1. CsNaZrTe3 (P21/m): the learned potential PET-MAD, at its own relaxed structure and not DFT's MLIP-relaxed volume 39.75 Å3/atom, formation energy ΔEf with structures relaxed and evaluated by a machine-learned interatomic potential -1.210 eV per atom, MLIP energy above competing phases (MLIP-relaxed structures) 23 meV atom⁻¹
2. tetragonal TiMg3C (P4/mmm, #123): r2SCAN D_calc 2.62 g/cm^3, energy relative to competing phases 193 meV atom⁻¹, energy of cohesion 3.69 eV per atom, DOS at EF 0.27 per eV per atom
3. tetragonal Sn2SrBa2O7 (I4/mmm, #139): r2SCAN calculated Kane parameter Ep for the transition across the lowest direct bandgap 0.00 eV
4. RbGeBr3 (R3m): r2SCAN+rVV10 with independent particles and r2SCAN+rVV10's gap high-frequency dielectric constant ε∞ in the independent-particle approximation 5.88, polarization anisotropy of the absorption onset 0.11 eV
5. Sn2BrF3 (P213): an independent-particle absorption spectrum (r2SCAN, shifted to HSE06's gap) birefringence at a wavelength of 589 nm 0.000, 589 nm refractive index 2.08, calculated offset of the absorption edge above Eg 0.03 eV
6. monoclinic CoSe2Cl2 (P2/m, #10): HSE06+D3 calculated band-gap energy 0.00 eV
7. trigonal Ir3RhB (P3m1, #156): r2SCAN, from the Fermi surface mean plasma energy ħω_p 6.52 eV
8. TaSiAs (P4/nmm): r2SCAN ρph(300 K) along the best-conducting direction (r2SCAN) 42.23 μΩ cm, resistivity anisotropy ρ_max/ρ_min (r2SCAN) 1.02, ρph(77 K) from Ziman's formula with r2SCAN 5.89 μΩ cm, temperature coefficient of the phonon-limited resistivity at 300 K in r2SCAN 0.376 % per K, electron transport lifetime τtr at 300 K (Drude model, r2SCAN) 15.1 fs, unscreened plasma frequency ωp from the r²SCAN functional 2.76 eV
9. rhombohedral LuCsTe2 (R-3m, #166): r2SCAN calculated band-gap energy 1.65 eV
10. orthorhombic CdAs (Pbca, #61): r2SCAN+rVV10 electron effective mass m* 0.23 m₀
11. tetragonal Ni2YSi2 (I4/mmm, #139): r2SCAN solar absorptance of a flat surface 42 %, plasmonic quality factor −ε1/ε2 at 633 nm 0.13, reflectance at 633 nm 48 %, T_vis (daylight, 10 nm thick film) 43 %, reflectance difference between polarizations at 633 nm 10 points, intermediate-to-maximum principal plasma frequency ratio 0.78
12. rhombohedral Li7SbS6 (R3, #146): r2SCAN formation energy per atom -1.15 eV per atom
13. rhombohedral CdBiSe (R-3m, #166): r2SCAN+rVV10 formation energy per atom -0.39 eV per atom
14. hexagonal AlCuLi2 (P63/mmc, #194): r2SCAN+rVV10 D_calc 2.60 g/cm^3, energy of cohesion 2.76 eV per atom, DOS at EF 0.534 per eV per atom
15. trirutile MgSb2O6: HSE06, on the structure from r2SCAN+rVV10 ε∞ (HSE06) 3.67
16. cubic Tl4ICl3 (Im-3m, #229): r2SCAN+rVV10 formation energy per atom -1.05 eV per atom
17. tetragonal Tl2RbF3 (I4/mmm, #139): r2SCAN+rVV10 energy relative to competing phases 41 meV atom⁻¹
18. hexagonal Rh6KSb4 (P-6m2, #187): anisotropic Eliashberg theory in PBEsol superconducting transition temperature from anisotropic Eliashberg theory 0.1 K
19. triclinic CaHAsO4 (P1, #1): r2SCAN total magnetic moment per atom 0.00 μ_B/atom
20. rhombohedral BiPb4In2 (R-3m, #166): LDA calculated band-gap energy 0.00 eV
21. monoclinic SnPb2IF5 (Cm, #8): HSE06 calculated smallest direct gap 3.51 eV
22. rhombohedral Sr3As2O8 (R-3m, #166): r2SCAN electronic dielectric constant 3.15, frequency of the lowest Γ-point optical mode -24 cm⁻¹, highest zone-centre vibrational frequency including the LO shift 934 cm⁻¹
23. tetragonal CuTi2 (I4/mmm, #139): r2SCAN formation energy per atom -0.12 eV per atom; vs experiment: formation enthalpy = -24.6 kJ/mol (calorimetry)
24. tetragonal PbSe2 (I4/mcm, #140): r2SCAN total magnetic moment per atom 0.00 μ_B/atom